Formula  Space group  System  Functional  Remark  Result  measured
ZrZn2Sb  I-4m2  -  DFT (PBEsol)  -  cell volume per atom 18.1 Å^3/atom  -
Cr₂Mo₅  C2/m  -  MACE-MPA-0 (machine-learned potential)  -  lowest zone-centre optic mode frequency (negative when imaginary) 124.0 cm-1  -
BaBi₂O₄  R3̄m  -  vdW-DF2  -  second-order elastic constant C13 35.84 GPa; second-order elastic constant C33 72.49 GPa; second-order elastic constant C44 20.96 GPa; Hill-averaged Poisson ratio 0.371  -
CH₄N₂O  P4̄2₁m  at 3 GPa  r²SCAN+D3(BJ)  -  mh* (harmonic average over directions) 4.347 mₑ  -
YPd₂Zn  Pmma  -  OFR2  -  D(E) averaged from about 0.2 eV below to about 0.2 eV above EF 0.463 states/eV per atom  -
Ti₄SnSiC₂  P6̄m2  under uniaxial strain of -1% in the [112̄0] direction  DFT-LDA  -  D(E) averaged from about 0.2 eV below to about 0.2 eV above EF 0.413 states/eV per atom  -
zircon-type scandium orthovanadate  -  under uniaxial strain of -2.4% in the [001] direction  HSE06 hybrid DFT  -  strong-absorption onset (α = 10 μm⁻¹) 5.305 eV; reflectance at 589 nm 12.89 %; n at 589 nm 2.120; extinction coefficient κ (λ = 589 nm) 0.000; n at 193 nm 2.586; extinction coefficient κ (λ = 193 nm) 1.014  -
Pt4CoCuAl6  I4/mmm  +0.5% biaxial strain in the (001) plane  r2SCAN meta-GGA  -  lattice constant a 4.332 angstrom; lattice constant c 17.51 angstrom; density 10.77 g/cm^3; mean distance to the closest neighbouring atom 2.576 angstrom; smallest first-neighbour distance of aluminum 2.553 angstrom; longest center-to-vertex distance in the Al coordination polyhedron 3.063 angstrom  -
Sn₂Te₃  R3̄m  -  optB86b-vdW  -  D(E) averaged from about 0.2 eV below to about 0.2 eV above EF 0.498 states/eV per atom  -
Zr2SnSSe5  Cm  -  r²SCAN+D3(BJ)  doubtful: the gap is so narrow that the bands may be inverted  electron effective mass 0.43 mₑ  -
Ni3Ag2In  C2  -  r2SCAN meta-GGA  -  smallest first-neighbour distance of nickel 2.535 angstrom; longest center-to-vertex distance in the Ni coordination polyhedron 3.105 angstrom  -
C10H6Se2  P-1  at 1.5 GPa  PET-OMat-S+D3(BJ) (machine-learned potential)  -  cell volume per atom 10.6 Å^3/atom  C10H6Se2 (P-1) at ambient pressure: volume = 12.25 Å³/atom (298 K, diffraction)